DFT results

formula; space group; method; remark; enthalpy of formation [eV per atom]; experiment
Al-Zr compound Al3Zr; #123; r2SCAN+rVV10; doubtful: it includes the strain energy of another functional's geometry; -0.16; Al3Zr (I4/mmm): formation enthalpy = -206 kJ/mol (at 298 K, by solution calorimetry)
Cd2ZnBe3S4Se2; #1; GGA-PBEsol; -; -0.82; -
BiY3O4Se2; #38; mBEEF; -; -2.76; -
In2S2Se; #44; MACE-MPA-0+D3(BJ) (machine-learned potential); -; -0.58; -